Simulation summary

Formula	Space group	System	Functional	Remark	Result	experiment
hexagonal ZnZrPd2	P63/mmc	lattice fixed to that of MgZrPd2	vdW-DF-cx	-	electronic density of states near the Fermi level (within about 0.2 eV) 0.593 states/eV per atom	-
cubic CoO	Fm-3m	+0.8% biaxial strain parallel to (110)	DFT (LDA)	not the ground state	electronic density of states near the Fermi level (within about 0.2 eV) 1.980 states/eV per atom; ⟨vF⟩ 1.643 10⁵ m/s; spin polarization near EF -66.48 %; maximum site-projected spin moment 2.090 μB	unstrained CoO (Fm-3m): ordered moment 3.8 μB (for Co, bulk)
trigonal Pd2AuCuSn4	P-3m1	lattice fixed to that of Co2AuCuSn4	SG4	-	electronic density of states near the Fermi level (within about 0.2 eV) 0.336 states/eV per atom	-
rhombohedral SrIn	R-3m	CuPt-type starting geometry	DFT (LDA)	-	electronic density of states near the Fermi level (within about 0.2 eV) 0.963 states/eV per atom; ⟨vF⟩ 4.960 10⁵ m/s	-
orthorhombic Sr3C	Cmme	at 1 GPa	N12	-	electronic density of states near the Fermi level (within about 0.2 eV) 1.027 states/eV per atom	-
tetragonal CoCuAl	I4mm	under uniaxial strain of -0.75% in the [100] direction	DFT (LDA)	-	electronic density of states near the Fermi level (within about 0.2 eV) 0.498 states/eV per atom; ⟨vF⟩ 3.819 10⁵ m/s	-
orthorhombic TaP	Cmcm	-2% biaxial strain parallel to (001)	DFT (LDA)	-	electronic density of states near the Fermi level (within about 0.2 eV) 0.398 states/eV per atom; ⟨vF⟩ 4.632 10⁵ m/s; E(ε) − E(0) 19.47 meV/atom; mean in-plane normal stress in the tension-positive convention -11.29 GPa	-
tetragonal LiTiHf2O6	I4/m	-	DFT (LDA)	-	electronic density of states near the Fermi level (within about 0.2 eV) 0.404 states/eV per atom	-
Ti2S3Te	P3m1	-	DFT (LDA)	-	electronic density of states near the Fermi level (within about 0.2 eV) 0.364 states/eV per atom	-
simple cubic Si	-	-	DFT (LDA)	-	electronic density of states near the Fermi level (within about 0.2 eV) 0.426 states/eV per atom; ⟨vF⟩ 13.22 10⁵ m/s	-
monoclinic Co2Ag3Cu2	C2/m	-	DFT (LDA)	-	electronic density of states near the Fermi level (within about 0.2 eV) 1.031 states/eV per atom; spin polarization near EF -71.00 %; maximum site-projected spin moment 1.598 μB	-
HgAsN	P3m1	-	DFT (LDA)	-	electronic density of states near the Fermi level (within about 0.2 eV) 0.170 states/eV per atom; ⟨vF⟩ 4.381 10⁵ m/s	-
hexagonal Nb4Co3	P6/mmm	-	DFT-HSE06	-	electronic density of states near the Fermi level (within about 0.2 eV) 0.604 states/eV per atom; Hill shear modulus 121.5 GPa; Hill Young's modulus EH 309.7 GPa; second-order elastic constant C11 423.4 GPa; second-order elastic constant C12 122.4 GPa; second-order elastic constant C13 127.7 GPa	-
tetragonal Y2PdMn3Ga4	P-4m2	-	DFT-HSE06	-	electronic density of states near the Fermi level (within about 0.2 eV) 0.352 states/eV per atom; spin polarization near EF 14.12 %; maximum site-projected spin moment 4.336 μB	-
Ru4FeGa5	P4/mmm	-	MGGAC	-	electronic density of states near the Fermi level (within about 0.2 eV) 0.618 states/eV per atom; maximum site-projected spin moment 2.435 μB	-
hexagonal NaMg5	P6/mmm	-	LDA+U	-	electronic density of states near the Fermi level (within about 0.2 eV) 0.392 states/eV per atom	-
tetragonal CoPt4	I4/mmm	-	DFT (LDA)	-	electronic density of states near the Fermi level (within about 0.2 eV) 1.353 states/eV per atom; spin polarization near EF -5.34 %; maximum site-projected spin moment 1.902 μB	-
C11b MoGe2	-	-	TASK	-	electronic density of states near the Fermi level (within about 0.2 eV) 0.122 states/eV per atom	-
tetragonal Sr2Ir2GeSi	P4mm	-	TPSS	-	electronic density of states near the Fermi level (within about 0.2 eV) 0.529 states/eV per atom	-
cubic Sn3CdS4	Pm-3m	-	DFT-PBEsol	-	electronic density of states near the Fermi level (within about 0.2 eV) 0.161 states/eV per atom; Hill shear modulus 28.26 GPa; Hill Young's modulus EH 74.00 GPa; second-order elastic constant C11 144.9 GPa; second-order elastic constant C12 24.57 GPa; second-order elastic constant C44 16.11 GPa	-
rhombohedral Hf2Mn3Fe	R-3m	+2.25% biaxial strain parallel to (10-10)	BEEF-vdW	doubtful: the average over energy may be far from the value at the Fermi level itself, and can even change the other way	electronic density of states near the Fermi level (within about 0.2 eV) 0.903 states/eV per atom	-
orthorhombic FeCo	Pnma	-	LDA+SOC	-	electronic density of states near the Fermi level (within about 0.2 eV) 1.667 states/eV per atom; maximum site-projected spin moment 2.263 μB; maximum absolute site-resolved orbital moment m_orb 0.059 μB	Fe0.5Co0.5 (B2, Pm-3m): ordered moment 3 μB (for Fe, ordered alloy, approximate value, polarised neutron diffraction)
orthorhombic Zr2Mo2CN3	Imm2	under uniaxial strain of +1% in the [010] direction	DFT-PBEsol	-	electronic density of states near the Fermi level (within about 0.2 eV) 0.426 states/eV per atom; E(ε) − E(0) 1.971 meV/atom; σ (uniaxial, tension positive) 5.774 GPa	-
tetragonal TiFe2Zn	P4/mmm	-	DFT-PBEsol	doubtful	electronic density of states near the Fermi level (within about 0.2 eV) 1.041 states/eV per atom; ⟨vF⟩ 1.722 10⁵ m/s; spin polarization near EF -62.98 %; Hill shear modulus 63.29 GPa; Hill Young's modulus EH 166.8 GPa; second-order elastic constant C11 175.4 GPa	-
tetragonal MgTaRu2	P4/mmm	-	DFT-HSE06	-	electronic density of states near the Fermi level (within about 0.2 eV) 0.377 states/eV per atom; ⟨vF⟩ 6.443 10⁵ m/s; Hill shear modulus 98.58 GPa; Hill Young's modulus EH 251.2 GPa; second-order elastic constant C11 399.4 GPa; second-order elastic constant C12 130.8 GPa	-
AlB2-type CrB2	-	+2% biaxial strain parallel to (0001)	DFT (LDA)	-	electronic density of states near the Fermi level (within about 0.2 eV) 0.857 states/eV per atom; ⟨vF⟩ 2.793 10⁵ m/s; spin polarization near EF 15.93 %; maximum site-projected spin moment 0.130 μB	CrB2 (P6/mmm): ordered moment 0.5 μB (for Cr, in a cycloidal order, by neutron scattering, on a very thin sample)
cubic CrIr7	Fm-3m	+3% biaxial strain parallel to (111)	DFT-HSE06	-	electronic density of states near the Fermi level (within about 0.2 eV) 0.723 states/eV per atom; spin polarization near EF 3.62 %; maximum site-projected spin moment 3.203 μB; E(ε) − E(0) 55.36 meV/atom; mean in-plane normal stress in the tension-positive convention 19.56 GPa	-
NbNiMo4	Cmmm	-	DFT-r2SCAN	-	electronic density of states near the Fermi level (within about 0.2 eV) 1.087 states/eV per atom; Hill shear modulus 74.69 GPa; Hill Young's modulus EH 202.1 GPa; VRH Poisson's ratio 0.353; polycrystalline P-wave velocity 5.825 km s⁻¹; transverse sound velocity vt of the polycrystalline aggregate 2.777 km s⁻¹	-
tetragonal Sr2HfSnS6	P4mm	-	DFT (LDA)	-	electronic density of states near the Fermi level (within about 0.2 eV) 0.130 states/eV per atom	-
monoclinic ZrSeTe	C2/m	under uniaxial strain of -0.8% in the [010] direction	r²SCAN+D3(BJ)	-	electronic density of states near the Fermi level (within about 0.2 eV) 0.096 states/eV per atom; E(ε) − E(0) 0.504 meV/atom; σ (uniaxial, tension positive) -0.648 GPa	-
tetragonal AgNi2VS4	P-42m	-1% biaxial strain parallel to (001)	DFT-r2SCAN	-	electronic density of states near the Fermi level (within about 0.2 eV) 0.559 states/eV per atom; spin polarization near EF -94.25 %; maximum site-projected spin moment 0.701 μB	-
Ti3Pd5	P4/mmm	-2.4% uniaxial strain along [100]	AM05	-	electronic density of states near the Fermi level (within about 0.2 eV) 0.752 states/eV per atom	-